First-principles data

Within DFT (PBE), GaAl₅P₆ (space group P31m) (+0.8% isotropic strain within the (0001) plane) (remark: without LO-TO splitting) is found to have a top optical phonon of 419 cm-1. Within DFT (PBEsol), MgKHBr₂ (space group Pmmm) (in the RbMgHBr₂ lattice) (remark: without LO-TO splitting) is found to have a top optical phonon of 1260 cm-1. ordered Sn₀.₅Si₀.₅S₂ (space group P4̄m2) was studied in PBE+D3(BJ) (remark: without LO-TO splitting), where its top optical phonon equals 578 cm-1. Within MACE-MPA-0+D3(BJ) (machine-learned potential), ZrTeO₄ (space group Cmmm) (remark: without LO-TO splitting) is found to have a top optical phonon of 637 cm-1. wurtzite indium monoantimonide (space group P6₃mc) (ε = +2.4% along [11̄00], all other strain components zero) was studied in PET-OMat-S (machine-learned potential) (remark: without LO-TO splitting), where its top optical phonon equals 158 cm-1. Experimentally, unstrained InSb (zinc blende, F-43m) has a highest zone-centre phonon of 180 cm⁻¹ (Raman spectroscopy). Within DFT (PBE), hexagonal Na3Sb (space group P63/mmc) (+1.6% biaxial strain in the (0001) plane, other dimensions held) (remark: without LO-TO splitting) is found to have a top optical phonon of 198 cm-1. Within DFT (PBEsol), fluorite calcium difluoride ([001] axis strained uniaxially by +3%) (remark: without LO-TO splitting) is found to have a top optical phonon of 322 cm-1. When unstrained CaF2 (fluorite, Fm-3m) is measured, the highest zone-centre phonon is 320 cm⁻¹ (Raman spectroscopy). Within GFN1-xTB (tight binding), In2PAs (space group Pm) (remark: without LO-TO splitting) is found to have a top optical phonon of 335 cm-1. Within DFT (PBEsol), Ba₃NSb (space group Pm3̄m) (in the Sr₃NSb lattice) (remark: without LO-TO splitting) is found to have a top optical phonon of 160 cm-1. Within DFT (PBEsol), Ga₃Te₄ (space group Fd3̄m) (remark: without LO-TO splitting) is found to have a top optical phonon of 182 cm-1. L12 NbCo3 (space group Pm-3m) was studied in PET-OMat-S (machine-learned potential) (remark: without LO-TO splitting), where its top optical phonon equals 245 cm-1. tetragonal PbTiO3 (space group P4mm) (+2% biaxial strain in the (001) plane) was studied in DFT (PBEsol) (remark: doubtful; without LO-TO splitting), where its top optical phonon equals 609 cm-1. In experiments on unstrained PbTiO3 (tetragonal, P4mm), the highest zone-centre phonon is 794 cm⁻¹ (single crystal, A1(LO3) mode, Raman). Within GFN1-xTB (tight binding), ordered In₀.₅Ga₀.₅P (space group P3m1) (biaxially strained by -4.5% in the (0001) plane, cell otherwise fixed) (remark: without LO-TO splitting) is found to have a top optical phonon of 424 cm-1. In the lab, unstrained In0.5Ga0.5P (alloy, F-43m) shows a highest zone-centre phonon of 372 cm⁻¹ (infrared transmission). Ga₂InScO₆ (space group P3̄m1) was studied in SevenNet-0 (machine-learned potential) (remark: without LO-TO splitting), where its top optical phonon equals 642 cm-1. gamma-copper monobromide (space group F4̄3m) ([111] axis strained uniaxially by -1%) was studied in GFN1-xTB (tight binding) (remark: without LO-TO splitting), where its top optical phonon equals 170 cm-1. In the lab, unstrained CuBr (F-43m) shows a highest zone-centre phonon of 138 cm⁻¹ (single crystal, 80 K, Raman). hcp zinc metal (space group P6₃/mmc) ([0001] axis strained uniaxially by +2%) was studied in DFT (PBEsol) (remark: without LO-TO splitting), where its top optical phonon equals 142 cm-1. In experiments on unstrained Zn (hcp, P63/mmc), the highest zone-centre phonon is 4.57 THz (80 K, Γ3+ mode).